Simulation summary

compound, symmetry, case, experimental value, functional, remark, result
MgAu2Al intermetallic, P6_3/mmc, -, -, BLYP, -, E_form -0.62 eV atom⁻¹
ZnPb3S2Se2, R3m, fixed Pb3CdS2Se2 cell, -, DFT (r2SCAN), -, lowest zone-center optical phonon frequency (negative if imaginary) -39.06 cm^-1
ordered Mg0.75Hg0.25Te, P-43m, uniaxial [001] strain of +1.5%, -, AM05, -, atomic volume 34.1 Å³ per atom
Mg3GeSe4, I-42m, -, -, DFT (r2SCAN), without LO-TO splitting, maximum zone-center phonon frequency (no LO-TO splitting) 286 cm^-1
MgZnTe2, I-42d, +0.5% biaxial strain in the (110) plane, -, PET-OMAD-S (machine-learned potential), without LO-TO splitting, maximum zone-center phonon frequency (no LO-TO splitting) 252 cm^-1
KRb2InCl6, R-3, on the lattice of Cs2KInCl6, -, TPSSh, -, "theoretical direct gap E_g,dir 4.898 eV"
zirconium titanium niobium germanide (ZrTi2NbGe2), P4mm, -, -, DFT (r2SCAN), -, electron-phonon resistivity at 300 K 35.7 μΩ-cm
wurtzite CdS, P6_3mc, uniaxial [1-100] strain of -1%, -, Stillinger-Weber (force field), -, strain-induced change in total energy 0.819 meV atom⁻¹; uniaxial stress (tension positive) -1.058 GPa
CaSrNBr, R-3m, -, -, hybrid DFT (HSE06), -, "theoretical direct gap E_g,dir 3.264 eV"
L10 AlTi, -, +2.4% shear deformation between [001] and [110], -, DFT-LDA, -, electronic density of states near the Fermi level (within about 0.2 eV) 0.896 states/eV per atom; mean Fermi speed 3.711 10⁵ m/s; strain-induced change in total energy 3.453 meV atom⁻¹; shear stress 3.019 GPa
AlSn3Cu2, Fmm2, -1.2% uniaxial strain along [010], -, DFT (r2SCAN), -, a-axis length 5.384 Å; b lattice parameter 9.141 Å; cell length c 9.266 Å; mass per unit volume 7.432 g/cm³; mean nearest-neighbour (NN) spacing 2.741 Å; minimum first-shell distance around Sn 2.757 Å
hexagonal BN, -, uniaxial [11-20] strain of +1%, "BN (hexagonal (layered), P63/mmc): smallest direct gap = 6.42 eV (film, 300 K, photocurrent excitation spectroscopy)", EV93, -, "theoretical direct gap E_g,dir 4.845 eV"
ordered Hg0.5Mg0.5S0.75Se0.25, Pmm2, -, -, HISS+SOC, -, electron effective mass m* 0.19 m0
magnesium zirconium oxide (Mg2Zr3O8), C2/m, -, -, hybrid DFT (HSE06), doubtful, orientationally averaged effective hole mass (harmonic average) 1.746 m0
Fe2Sr2OSe2F2, I4/mmm, under 12 GPa pressure, -, hybrid DFT (HSE06), -, atomic volume 15.3 Å³ per atom
Pt3TeSSe4, P3m1, "under biaxial strain of +2% in the (0001) plane, other dimensions fixed", -, r²SCAN+D3(BJ), -, lowest zone-center optical phonon frequency (negative if imaginary) 23.10 cm^-1